First-principles data

DFT-HSE06 predicts that Pb2Mg2SSe3 (P4mm) (+3% biaxial strain in the (110) plane) has a calculated minimum direct band gap of 1.682 eV, an energy relative to the unstrained structure of 12.36 meV/atom and a mean in-plane stress σ∥ (positive = tensile) of 2.317 GPa.

In experiments on AlH3 (R-3c) at ambient pressure, the optical gap is 3.72 eV (powder, UV-vis diffuse reflectance absorption edge). WC gives alpha-AlH3 (pressure: 20 GPa) a calculated minimum direct band gap of 3.459 eV.

DFT-r2SCAN predicts that orthorhombic Ag2CuAl5 (Cmmm, orthorhombic) (biaxial ε∥ = -1.5%, (010) plane) has a volume per atom of 15.3 A^3/atom.

r²SCAN+D3(BJ) gives trigonal TiMo2S2Se4 (P3m1, trigonal) a volume per atom of 20.5 A^3/atom.

DFT-r2SCAN predicts that T′-La2CuO4 (under +1.8% shear between [001] and [110]) has an electronic DOS in a window of about ±0.2 eV centered on the Fermi energy of 0.108 states/eV per atom, an energy relative to the unstrained structure of 0.680 meV/atom and a τ_shear of 0.843 GPa.

mBEEF predicts that rhombohedral BaB2HfO6 (R-3, rhombohedral) has an electron effective mass of 1.21 m₀.

DFT-PBEsol predicts that orthorhombic TiNb2Ga3 (Cmmm, orthorhombic) has an electronic DOS in a window of about ±0.2 eV centered on the Fermi energy of 0.431 states/eV per atom, an arithmetic mean of the Voigt and Reuss shear moduli of 54.77 GPa, a polycrystalline Young's modulus (Hill) of 146.7 GPa, a Poisson's ratio (Voigt–Reuss–Hill average) of 0.339, a longitudinal sound velocity vl (polycrystalline) of 5.364 km s⁻¹ and a vt (polycrystal) of 2.646 km s⁻¹.

B3PW91 gives trigonal ordered In0.75Al0.25P0.5Sb0.5 (P3m1, trigonal) (biaxial ε∥ = +0.5%, (10-10) plane) (remark: doubtful) a calculated minimum direct band gap of 0.555 eV.

DFT-r2SCAN gives orthorhombic ordered Cd0.75Hg0.25Se (Pmm2, orthorhombic) an electron effective mass of 0.06 m₀.

DFT-r2SCAN gives monoclinic Ga2Al10AsP7Sb4 (Cm, monoclinic) a unit cell dimension a of 40.60 angstrom, a lattice parameter b of 4.041 angstrom, a lattice constant c of 6.967 angstrom, a mass per unit volume of 3.504 g cm⁻³, a mean nearest-neighbour distance of 2.438 angstrom and a β angle of the conventional unit cell of 99.86 deg.

As measured, BiTe (P-3m1) has a formation enthalpy of -34 kJ/mol, or -0.1762 eV/atom (298 K, EMF of concentration cells). r²SCAN+D3(BJ) predicts that cubic BiTe (F-43m, cubic) (remark: doubtful: it includes the strain energy of another functional's geometry) has a ΔEf of 0.29 eV per atom.

DFT-PBEsol gives orthorhombic Au6Mn5 (Immm, orthorhombic) (remark: not the ground state) a volume per atom of 16.3 A^3/atom.

DFT-r2SCAN predicts that TaRh3Co3Al (Amm2) has a unit cell dimension a of 4.202 angstrom, a lattice parameter b of 5.321 angstrom, a lattice constant c of 9.178 angstrom, a mass per unit volume of 11.22 g cm⁻³, a mean nearest-neighbour distance of 2.557 angstrom and a shortest Al–neighbor distance in the first coordination shell of 2.565 angstrom.

DFT-HSE06 gives orthorhombic SrPd2AsP3 (Imm2, orthorhombic) (biaxial ε∥ = +0.8%, (010) plane) a volume per atom of 20.4 A^3/atom.

PET-OMat-S (machine-learned potential) predicts that monoclinic ordered Mg0.2Zn0.4Hg0.4Te (Cm, monoclinic) has a volume per atom of 33.3 A^3/atom.

r²SCAN+D3(BJ) predicts that rhombohedral HfOI2 (R3m, rhombohedral) (pressure: 1.5 GPa) has a median optical excitation energy of 5.310 eV.